Cs2KVBr6 (space group Fm-3m), no spin by r²SCAN -> volume per atom 35.8 Å^3/atom
chalcopyrite ZnSiAs2, +3.6% strain applied along the [001] axis by HSE -> mean transverse strain ε_trans -1.080 %
ZnBa3Se4 (space group No. 167), +1.6% uniaxial deformation along [0001], cell otherwise fixed by r²SCAN -> strong-absorption edge at α = 10 × 10⁴ cm⁻¹ 3.356 eV, reflectivity at 589 nm 18.39 %, real part of the complex refractive index at 589 nm 2.502, extinction coefficient k at 589 nm 0.000, real part of the complex refractive index at 193 nm 2.002, extinction coefficient k at 193 nm 2.019
MnFePdNi (space group P2/m) by r²SCAN (remark: not the ground state; without LO-TO splitting) -> highest phonon wavenumber at q = 0 (without LO–TO splitting) 293 cm-1
BaZrO3 (space group I4/mcm), +2.25% shear strain between [110] and [001] by HSE -> computed band-gap energy 4.68 eV [expt.: BaZrO3 (Pm-3m): optical gap = 4.76 eV (assuming an indirect gap, at an unstated temperature, from a Tauc plot of transmission, on a single crystal)]
C6H9N3S2 (space group No. 4), at 1 GPa by GW (G0W0 from r2SCAN) -> computed band-gap energy 3.71 eV
cubic TaKO3 by GGA-PBEsol -> CBM effective mass 0.38 m₀ [expt.: electron mass = 0.8 m_e (perovskite, density-of-states, Seebeck coefficient)]
Ti3Si4Ge2 (space group C2) by SCAN+rVV10 (remark: doubtful: it includes the strain energy of another functional's geometry) -> heat of formation -0.50 eV atom⁻¹
AlK3F6 (space group No. 87), in the unit cell of Rb3AlF6 by HSE -> computed band-gap energy 8.00 eV
Sn5SSe3Te (space group R3m) by r²SCAN -> crystal density 5.834 g/cm^3, average distance from each atom to its closest neighbor 2.901 Å, cell length a 4.264 Å, cell parameter along the c axis 53.70 Å, ⟨d⟩ from the Sn site to its 6 NNs 3.053 Å
PtCr (space group No. 51) by GGA-PBEsol (remark: not the ground state; doubtful) -> computed band-gap energy 0.00 eV
KFr3Br4 (space group No. 65), +3% strain applied along the [010] axis by rSCAN (remark: doubtful) -> hole eff. mass (directional harmonic avg.) 1.438 m₀